Simulation summary

Calculations on C6H10Cl4N4Pt [No. 2] with r²SCAN+rVV10 (remark: doubtful) yield a hole mass (harmonic mean over directions) of 4.431 m_e.
Calculations on PdPt3In4 [Im-3m] with HSE06 yield a volume of 18 Å³/atom.
With r²SCAN+rVV10, we obtain for At2Zn [No. 186] a volume of 35 Å³/atom.
With MACE-MPA-0 (machine-learned potential), we obtain for Co2AgNi [P4/mmm] a shear modulus (Hill average) of 72.20 GPa, a Young's modulus (Hill average) of 189.0 GPa, an elastic constant C11 of 217.2 GPa, an elastic constant C12 of 154.9 GPa, an elastic constant C13 of 128.7 GPa and an elastic constant C33 of 226.8 GPa.
With r²SCAN+rVV10, we obtain for GePZr3 [No. 2] an energy of formation of -1.0 eV/atom.
With PBEsol, we obtain for Al2Pd5Y [No. 139] a density of states within about 0.2 eV of the Fermi level of 0.266 states/eV per atom.
With r²SCAN+D3(BJ), we obtain for C10H18Br2N4Se2Sn [No. 2] a volume of 11 Å³/atom.
With rev-vdW-DF2, we obtain for HfTiZr2Se8 [C2] a calculated band gap of 0.0 eV.
With PBEsol, we obtain for CuGdSi [No. 194] (-3% biaxial strain parallel to (10-10)) a volume of 18 Å³/atom.
With r²SCAN, we obtain for Pb2CdSSe2 [I4mm] a lattice constant a of 4.247 Å, a lattice constant c of 17.70 Å, a density of 7.459 g/cm³, a mean distance to the nearest neighbour of 2.796 Å, a shortest distance from Pb to its first shell of neighbours of 2.882 Å and a longest distance from Pb to its first shell of neighbours of 3.263 Å.
Calculations on Cu2HgSnSSe3 [Cm] (-1.5% uniaxial strain along [001]) with r²SCAN yield a calculated band gap of 0.0 eV.
Calculations on FeLiSe2 [No. 186] with PBEsol yield a volume of 16 Å³/atom.
Calculations on CuFeGe [No. 63] (at the lattice parameters of FeCuSi) with HSE06 yield a calculated band gap of 0.0 eV.
Calculations on Ge4MoNb4TaZr2 [No. 107] with r²SCAN yield a volume of 18 Å³/atom.
Calculations on CoMoRu3Ti3 [No. 99] (+3% biaxial strain parallel to (100)) with TM yield a net moment of 0.2 μB/atom.
Calculations on Hf4InPt4Sb2Tl [No. 82] with HSE06 yield an energy of formation of -1.1 eV/atom.
Calculations on Cu5NiRu2 [No. 12] with PBEsol yield an energy of formation of 0.2 eV/atom.
With LAK, we obtain for Sr2Pd4ZnSi3 [P-4m2] a calculated band gap of 0.0 eV.
With SevenNet-l3i5 (machine-learned potential), we obtain for Pb5Se4Te [No. 156] (remark: without LO-TO splitting) a top optical phonon of 130 cm-1.
With r²SCAN, we obtain for AgNb6Pd3 [No. 38] a volume of 17 Å³/atom.
With PET-OMAD-S (machine-learned potential), we obtain for Zr2V4Mo2Si3Ge [C2] a bulk modulus of 164 GPa.
With HSE06, we obtain for SrLaRu2Ge2 [P4mm] (+6.75% shear strain between [100] and [001]) a density of states within about 0.2 eV of the Fermi level of 0.575 states/eV per atom, an energy relative to the unstrained cell of 8.726 meV/atom and a shear stress of 1.772 GPa.
Measurements on MgTe (phase not stated) find a band gap of 3.5 eV (approximate value). With HSE06, we obtain for MgTe [Fm-3m] a calculated band gap of 1.0 eV.
Calculations on β-trilithium phosphate (-3% uniaxial deformation along [100]) with PBEsol yield a longest distance from P to its first shell of neighbours of 1.555 Å and a mean transverse strain of 0.873 %.
Calculations on GaSbO4 [Pnc2] with MS2 yield an energy of formation of -1.7 eV/atom.
With r²SCAN, we obtain for Sc3As2S [P-3m1] a volume of 20 Å³/atom.
Calculations on Nb2PdSe4 [No. 12] with HSE06 yield a density of states within about 0.2 eV of the Fermi level of 0.302 states/eV per atom.
Calculations on MoPdTaTi [No. 99] with HSE06 yield a calculated band gap of 0.0 eV.
With LDA, we obtain for S5TaW [No. 15] (at 3 GPa) a density of states within about 0.4 eV of the Fermi level of 0.537 states/eV per atom.
Calculations on BaH6Mo [No. 166] with LDA yield a density of states within about 0.2 eV of the Fermi level of 0.270 states/eV per atom, a spin polarisation near the Fermi level of -50.63 % and a largest spin moment on one atom of 1.616 μB.
In experiments on IrTi3 (Pm-3n), the volume is 15.71 Å³/atom (diffraction). Calculations on A15 IrTi3 [No. 223] with r²SCAN yield a volume of 16 Å³/atom.
With HSE12, we obtain for FeRh4ZnIn2 [P4/mmm] a net moment of 0.6 μB/atom.